compound	space group	system	functional	remark	result	expt.
Hf₂ZrSe₆	R3̄	-	evGW0@r2SCAN	-	calculated energy band gap 1.3 eV	-
CdHgOTe	P-4	-	r²SCAN	-	mean atomic volume 25 A^3/atom	-
AsGaO₂S	P4mm	-	HSE	-	mean atomic volume 14 A^3/atom	-
Sr₂AgAl	P2₁/m	-	GGA-PBEsol	-	B0 30 GPa	-
Y₆AsP₄Bi	C2/m	ε_[001] = +1.6%, uniaxial	mBEEF	-	DOS within ~0.4 eV of EF 0.094 states/eV per atom	-
C₆H₁₀Te₆	C2	P = 6 GPa	r2SCAN+D3(BJ)	-	density 4.958 g/cm³; average distance from each atom to its closest neighbor 1.411 Å; mean radius of the first coordination shell around the tellurium site 2.006 Å	-
ScB₃N₄	Amm2	Imm2 site ordering	GGA-PBEsol	-	median photon energy of the optical transitions 4.400 eV	-
SrCuSF	P4/nmm	-	r²SCAN	-	photon energy at which the absorption coefficient reaches 10 μm⁻¹ 3.234 eV; reflectance at 589 nm 18.58 %; refractive index at a wavelength of 589 nm 2.515; extinction coefficient κ (λ = 589 nm) 0.032; refractive index at a wavelength of 193 nm 2.018; extinction coefficient κ (λ = 193 nm) 0.717	-
TaVP₂O₁₀	P4mm	P = 6 GPa	GGA-PBEsol	-	photon energy at which the absorption coefficient reaches 10 μm⁻¹ 2.178 eV; reflectance at 589 nm 22.00 %; refractive index at a wavelength of 589 nm 2.699; extinction coefficient κ (λ = 589 nm) 0.398; refractive index at a wavelength of 193 nm 1.550; extinction coefficient κ (λ = 193 nm) 1.133	-
Pt₃AgIn₂	P4/mmm	-	r²SCAN	-	B0 162 GPa	-
B₄N₃P	Amm2	-	vdW-DF2	-	formation energy -0.5 eV per atom	-
C₁₂H₁₂N₂Te₂	P1̄	P = 2 GPa	HSE06+D3(BJ)	doubtful: the cell isn't fully relaxed	calculated energy band gap 1.9 eV	-
FePt₃	I4/mmm	(001) biaxial strain, ε = +1.5%	HSE	doubtful	mean atomic volume 15 A^3/atom	unstrained FePt3 (Pm-3m): volume 14.42 Å³/atom (diffraction)
ordered Cd₀.₅Zn₀.₅SiO₃	P3m1	-	OFR2	-	calculated energy band gap 0.2 eV	-
Hf2MoSiC4	P3m1	P3m1 order with 10% unlike pairs	SOGGA11	doubtful: it includes the strain energy of another functional's geometry	formation energy -0.2 eV per atom	-
BaPbHgO₂I₂	Cm	-	r²SCAN	-	mh* (harmonic average over directions) 1.320 m0; Hill-averaged shear modulus GH 13.92 GPa; E_Hill 36.04 GPa; Poisson's ratio from the Hill-averaged bulk and shear moduli 0.295; polycrystalline P-wave velocity 2.614 km/s	-
ScC₂	C2/m	-	GGA-PBEsol	-	B0 125 GPa	-
ordered Sn₀.₂₅Ge₀.₇₅Se₀.₇₅Te₀.₂₅	Amm2	(100) biaxial strain, ε = -1%	GGA-PBEsol	-	reflectance at 589 nm 71.53 %; refractive index at a wavelength of 589 nm 4.137; extinction coefficient κ (λ = 589 nm) 5.633; refractive index at a wavelength of 193 nm 1.361; extinction coefficient κ (λ = 193 nm) 1.982	-
Y₂Co₅P₂	P4/mmm	(001) biaxial strain, ε = +1.5%	GGA-PBEsol	-	DOS within ~0.2 eV of EF 0.658 states/eV per atom; spin polarization P close to the Fermi level -34.43 %; maximum local spin moment 0.470 μB; strain energy 4.774 meV/atom; half-trace of the in-plane stress tensor (compression negative) 3.699 GPa	-
Au₂CdGeSe₄	Amm2	-	r²SCAN	-	DOS within ~0.2 eV of EF 0.386 states/eV per atom	-
C₂₀H₁₀N₄S₂	P1̄	-	r2SCAN+D3(BJ)	-	lowest optical phonon frequency at Γ (imaginary shown as negative) 26.39 cm-1	-
MoTi₄N₅	I4/mmm	in the HfTi₄N₅ lattice	SevenNet-0 (machine-learned potential)	-	B0 237 GPa	-
Ti₃Nb₃Ir₂	Pmm2	-	HISS	-	mean atomic volume 16 A^3/atom	-
TlGaSSe	P3m1	-	rev-vdW-DF2	-	formation energy -0.3 eV per atom	-
monoclinic SrBiO₃	-	-	r²SCAN	-	smallest first-neighbour distance of bismuth 2.129 Å; longest Bi bond length in the first coordination shell 2.333 Å	-
SrWF₆	R3̄m	-	vdW-DF2	-	formation energy -3.2 eV per atom	-
indium monosulfide	Pnnm	sheared by +3% between the [010] and [001] axes	BLYP	-	mh* (harmonic average over directions) 0.563 m0	-
BiCrCl6	C2	-	rVV10	-	formation energy -1.2 eV per atom	-
CdVO₃	I4/mcm	-	GGA-PBEsol	-	magnetic moment 0.0 μB/atom	CdVO3 (Pnma): net moment 0.2 μB/atom (roughly, at 2 K, by SQUID magnetometry, on a polycrystal)
SrPdP₆	C2/m	-	GGA-PBEsol	-	calculated lowest direct bandgap 0.356 eV	-
YCu₂Bi₂Te₂O₄	I4/mmm	-	HSE06+D3(BJ)	doubtful: it includes the strain energy of another functional's geometry	formation energy -1.5 eV per atom	-
In2GaAlSb2As2	Cm	+1.6% uniaxial strain along [001]	GGA-PBEsol	-	strain energy 1.607 meV/atom; uniaxial stress (tension positive) 1.159 GPa	-